Calculated properties

[r2SCAN] V4Fe4Co (space group I4/mmm, tetragonal) (remark: doubtful): magnetic moment = 0.31 μB/atom
[AM05] CrNi6Si (space group P4/mmm, tetragonal): magnetic moment = 0.24 μB/atom
[OFR2] CrPd2Ag (space group P4/mmm, tetragonal): magnetic moment = 0.88 μB/atom
[HSE06] Cr5NiTe8 (space group P2/m), -0.5% biaxial strain in the (001) plane (remark: doubtful): magnetic moment = 1.01 μB/atom
[LDA+SOC] Fe3Pt2Ni5 (space group P4/mmm): magnetic moment = 1.10 μB/atom
[HSE06] C15 UIr2: magnetic moment = 0.58 μB/atom
[PBEsol] Mn5Co6Al (space group Cmmm, orthorhombic): magnetic moment = 1.67 μB/atom
[OFR2] MnPt9Au2 (space group P4/mmm, tetragonal): magnetic moment = 0.38 μB/atom
[PBEsol] TiWCo2Si4 (space group P2/m, monoclinic): magnetic moment = 0.00 μB/atom
[vdW-DF-cx] Fe3PtNi12 (space group P4/mmm, tetragonal): magnetic moment = 1.02 μB/atom
[AM05] BaCuCrAs2 (space group I-4m2, tetragonal), 120° spin-spiral state: magnetic moment = 0.00 μB/atom
[LDA] VCrPt6 (space group P4/mmm, tetragonal), (001) biaxial strain, ε = -1.5%: magnetic moment = 0.48 μB/atom
[r2SCAN] Sc2TiInO6 (space group R3, rhombohedral), pressure: 6 GPa: magnetic moment = 0.10 μB/atom
[r2SCAN] MnPd5Bi (space group P4/mmm, tetragonal), parallel magnetic moments: magnetic moment = 0.67 μB/atom
[r2SCAN] Sc2MnPt9 (space group I4/mmm, tetragonal) (remark: not the ground state): magnetic moment = 0.41 μB/atom
[HSE06] Mg2FeO4 (space group Cmmm), spins parallel: magnetic moment = 0.29 μB/atom
[vdW-DF2] Co3Sn2S2 (space group R-3m, rhombohedral), (10-10) biaxial strain, ε = -1.5%: magnetic moment = 0.14 μB/atom [expt.: Co3Sn2S2 (R-3m): net moment 0.129 μB/atom (roughly, at 2 K, by SQUID magnetometry, on a single crystal)]
[rev-vdW-DF2] V5S4Se6 (space group P3m1, trigonal), lattice parameters set to Sn5S4Se6 values: magnetic moment = 0.39 μB/atom
[LDA] Ni3Pt (space group P63/mmc), on the lattice of Ni3Fe: magnetic moment = 0.48 μB/atom [expt.: unstrained Ni0.75Pt0.25 (alloy): saturation moment per atom 0.44 μB]
[revTPSS] Co7Ni (space group Fm-3m, cubic): magnetic moment = 1.58 μB/atom
[HSE06] CaMnF6 (space group C2/m, monoclinic): magnetic moment = 0.38 μB/atom
[r2SCAN] VMoMnGe (space group F-43m, cubic) (remark: not the ground state; doubtful): magnetic moment = 0.50 μB/atom
[LDA] CoPd2 (space group Cmcm, orthorhombic): magnetic moment = 0.85 μB/atom
[r2SCAN] CsKUBr6 (space group F-43m, cubic), biaxially strained by +1.5% in the (111) plane, cell otherwise fixed: magnetic moment = 0.22 μB/atom